First-principles data

- Nb1 O6 Pb2 Zr1 (Fm3̄m): DFT-PBEsol lattice constant a 8.181 Å, density 8.424 g/cm³, mean distance to the nearest neighbour 2.189 Å, shortest distance from Pb to another atom 2.893 Å
- rhombohedral perovskite LaAlO₃, +0.8% uniaxial strain parallel to [11̄00]: DFT (LDA) lowest optical phonon at the zone centre (negative if imaginary) 33.35 cm⁻¹, mean electronic relative permittivity 4.738, long-wavelength refractive index (mean over directions) 2.177 [lab value: unstrained LaAlO3 (R-3c): refractive index 2 (single crystal, at 611 nm); unstrained LaAlO3 (perovskite, R-3c): electronic permittivity 4.51 (single crystal, FTIR reflectivity with factorized TO-LO fit)]
- Ge1 O8 Si1 Sn2 (P2/m), +0.75% isotropic strain within the (001) plane: DFT-PBE longest distance from Si to its first shell of neighbours 1.912 Å, strain normal to the (001) plane -0.833 %
- Ag1 Al2 Cu1 (P2/m): DFT-PBE lattice constant a 4.628 Å, lattice constant b 2.899 Å, lattice constant c 4.926 Å, density 6.077 g/cm³, mean distance to the nearest neighbour 2.699 Å, β of the conventional cell 111.3 °
- ordered In₀.₅Al₀.₅Bi (F4̄3m): MACE-MPA-0+D3(BJ) (machine-learned potential) volume 35 Å³ per atom
- TiGe (F-43m): DFT-PBE computed smallest direct gap 0.184 eV
- Ge2 N4 Sn1 (Pm), uniaxial strain ∥ [100]: -2.25%, transverse dimensions constant: DFT-PBE mean distance to the nearest neighbour 1.887 Å, shortest distance from Sn to its first shell of neighbours 1.989 Å, longest distance from Sn to its first shell of neighbours 2.047 Å
- ordered ZnSe₀.₇₅Te₀.₂₅ (Cm): DFT (LDA) mean distance from the Zn site to its 4 nearest neighbours 2.465 Å
- Al2 Ba1 (Fd3̄m): rev-vdW-DF2 Poisson's ratio (Hill average) 0.212, longitudinal speed of sound in a polycrystal 4.519 km/s, transverse speed of sound in a polycrystal 2.731 km/s, elastic Debye temperature 303.4 K
- Co6 Ge6 Mg1 (P6/mmm), +0.5% isotropic strain within the (101̄0) plane: DFT-PBEsol volume 13 Å³ per atom [lab value: unstrained Co6 Ge6 Mg1 (P6/mmm): volume 13.27 Å³/atom (diffraction)]
- La2Sn2O7 (Fd-3m): PBE0@PBE computed band gap 5.1 eV [lab value: optical gap 3.93 eV (cubic, hydrothermal powder, 13 nm crystallites, from absorption edge, UV-vis diffuse reflectance)]
- In1 N8 Sc6 Y1 (C2/m): DFT-PBE lattice constant a 10.28 Å, lattice constant b 4.605 Å, lattice constant c 9.147 Å, density 5.016 g/cm³, mean distance to the nearest neighbour 2.250 Å, β of the conventional cell 116.4 °
- Co1 Sn8 Y2 (P4/mmm): DFT-PBEsol density of states within about 0.4 eV of the Fermi level 0.545 states/eV per atom
- In2Ag3Sn2 (C2/m): DFT-PBE volume 23 Å³ per atom
- Ti3Co3GeSi2 (P-6), +2.4% uniaxial strain along [1-100]: revTPSS computed band gap 0.0 eV
- Ge1 Mg2 O4 (P3̄m1), +1% isotropic strain within the (0001) plane: DFT-PBE (remark: doubtful) hole mass (harmonic mean over directions) 4.172 m_e